Calculated properties

Al2O3 (space group #152), (0001) facet, 8.3-Å-thick slab by r2SCAN → conduction band minimum below the vacuum level 3.12 eV [experimental value: Al2O3 (phase not stated): electron affinity 1 eV]
LaYGeI2 (space group #160) by revPBE (remark: doubtful: it includes the strain energy of another functional's geometry) → formation energy per atom -1.25 eV atom⁻¹
TaNb2W4Al (space group #123), point defect W_Al^{×}, 32 atoms/cell by r2SCAN → N(E) within ~0.4 eV of E_F 0.755 states/eV per atom
Zn4Zr2SiGeN8 (space group #1) by PET-MAD-S 1.6+D3(BJ) (machine-learned potential) → B_0 169 GPa
HfTiS2Se2 (space group #10), freestanding sheet, 2L by r²SCAN+D3(BJ) → valence band maximum below the vacuum level 5.86 eV
B2 RuAl (space group #221) by optB86b-vdW → atomic volume 13.4 Å³/atom [experimental value: volume 13.39 Å³/atom (diffraction)]
α-SnO (space group P4/nmm), sheet, 2 layers by optB88-vdW → valence band maximum below the vacuum level 4.75 eV [experimental value: SnO (P4/nmm): ionisation energy 4.65 eV (film, p-type, measured in air, photoelectron spectroscopy in air)]
CdHgTe2 (space group #156), (11-20) facet, 6.9-Å-thick slab by LDA → computed minimum vertical band gap 1.281 eV
SnGeS2 (space group #8), (0 1 0) facet, 3.9-Å-thick slab by revPBE (remark: doubtful: it includes the strain energy of another functional's geometry) → surface formation energy -0.07 J m⁻²
ZrTaNb2N4 (space group #156), (11-20) facet, 6.0-Å-thick slab by PBEsol → N(E) within ~0.2 eV of E_F 0.626 states/eV per atom
Sn4S6TeSe (space group #6) by PET-OMat-S (machine-learned potential) (remark: doubtful: it includes the strain energy of another functional's geometry) → formation energy per atom -0.30 eV atom⁻¹
CdZnS2 (space group P3m1) by PBEsol → lattice parameter a 3.932 Å, c-axis lattice parameter 13.04 Å
Cu3AgIn4S8 (space group #5) by PBEsol → ΔE_mix vs. Ama2 AgInS2 and Ama2 CuInS2 1.303 meV/atom
ZrTi2FeNi2 (space group P21/m), (010) surface, 4.1 Å film by PBEsol (remark: doubtful) → surface formation energy 2.15 J m⁻²
AuIn2AgSn (space group Amm2) by PET-OMAD-S (machine-learned potential) → formation energy per atom -0.02 eV atom⁻¹
Al5GaN6 (space group #157) by SevenNet-l3i5 (machine-learned potential) (remark: without LO-TO splitting) → highest Γ-point phonon frequency 717 cm^-1
GeSe2 (space group Fdd2), (010) surface, 15.5 Å film by LDA → conduction band minimum below the vacuum level 4.62 eV
Ti2Pd3 (space group Cmcm), (001) surface, 4.6 Å film by PBE → WF 4.04 eV
InGaZnO4 (space group #160), point defect Ga_In^{×}, vs. pure elements, 28 atoms/cell by PBEsol+D3(BJ) (remark: doubtful: it includes the strain energy of another functional's geometry) → formation energy -0.25 eV
BaScO2I (space group #15), point defect Te_I, substitution level 1/6 by PBEsol → substitution energy 2.38 eV
Co3PtPd8Ni4 (space group #160) by PBEsol → atomic volume 13.0 Å³/atom
Sc2InN3 (space group #71), (0 0 1) facet, 9.6-Å-thick slab by PBEsol → computed minimum vertical band gap 0.708 eV
Hf2TiZrSe7Te, sheet by PBEsol → formation energy per atom -1.19 eV atom⁻¹
CdI2-type SnSe2, point defect Al_Sn, substitution level 1/9 by r²SCAN+D3(BJ) → lattice parameter a 3.823 Å, c-axis lattice parameter 5.980 Å, average distance from the impurity site to the 6 nearest atoms 2.596 Å, ΔV/V (per-atom volumes) -4.036 %